At the AM05 level, CaMg2N2O8 (space group P-3) shows an average volume per atom of 11.9 Å³ per atom.
According to r2SCAN+D3(BJ), Ga5Al3TeSe7 (space group P3m1, No. 156) (-1.5% biaxial strain in the (0001) plane) has an average volume per atom of 24.8 Å³ per atom.
At the DFT-HSE06 level, Y4Au3Li (space group P4/mmm) (-2.4% biaxial strain in the (001) plane) shows an average volume per atom of 23.1 Å³ per atom.
When LaTe2 (P4/nmm) is measured, the volume is 31.74 Å³/atom (diffraction). According to DFT-PBEsol, LaTe2 (lanthanum ditelluride) (space group P21/c, No. 14) has an average volume per atom of 30.8 Å³ per atom.
According to DFT-r2SCAN, Y4Ti4Si3Ge (space group I4mm, No. 107) has an average volume per atom of 20.7 Å³ per atom.
At the PET-OMAD-S (machine-learned potential) level, LaSc3N4 (space group P4/mmm, No. 123) shows an average volume per atom of 13.2 Å³ per atom.
At the r2SCAN+D4 level, KTlSi (space group P-6m2, No. 187) shows an average volume per atom of 31.7 Å³ per atom.
At the PET-MAD-S 1.6 (machine-learned potential) level, KTlAu2Te2 (space group C2/m) shows an average volume per atom of 30.9 Å³ per atom.
According to r2SCAN+rVV10, W2TiMoS8 (space group P3m1) has an average volume per atom of 18.4 Å³ per atom.
According to r2SCAN+D3(BJ)-ATM, HfTiAu2 (space group P4mm, No. 99) has an average volume per atom of 17.9 Å³ per atom.
At the r2SCAN+SOC level, TiIrGe (space group P-6m2, No. 187) (-0.75% uniaxial strain along [0001]) shows an average volume per atom of 14.9 Å³ per atom.
According to DFT-PBEsol, Sn4Cd2SeTe5 (space group P3m1, No. 156) has an average volume per atom of 28.9 Å³ per atom.